Simulation summary

r2SCAN meta-GGA predicts that Sr₆HoSc(BO₃)₆ (space group #148) has a bulk modulus B of 80 GPa. r2SCAN meta-GGA gives Zr2Cu2Ga3 (space group I4/mmm) an enthalpy of formation of -0.2 eV/atom. the study of doping limits (r2SCAN, against HSE06's band edges) predicts that spinel Lu₂MgSe₄ has an n-type Fermi-level limit below EC of -0.73 eV, a lowest Fermi level attainable by p-type doping, referenced to the VBM of 0.03 eV and a lesser of the p-type doping limit above EV and the n-type doping limit below EC of -0.73 eV. DD-r2SCANH with spin-orbit coupling predicts that InGa₂N₃ (space group #36) has a DD-r2SCANH minimum direct gap minus fundamental gap of 0.00 eV. the study of a defect (r2SCAN, against HSE06's band edges) predicts that a vanadium dopant on a Ta site in Li₄TaNb₃O₁₂ (space group #146) has an energy of formation of the defect with the Fermi energy at the gap centre, in the growth limit that favours it of 0.54 eV. r2SCAN+rVV10 gives the (0001) facet of CsK₂Au₃Sb₂ (space group #166) a valence band maximum below the vacuum level of 2.9 eV. r2SCAN meta-GGA predicts that delta-phase Lu₄Hf₃O₁₂ has a bulk modulus B of 172 GPa. r2SCAN+rVV10 gives perovskite holmium scandate a mean atomic volume of 12 Å3/atom. Experimentally, it has a volume of 12.26 Å³/atom (diffraction).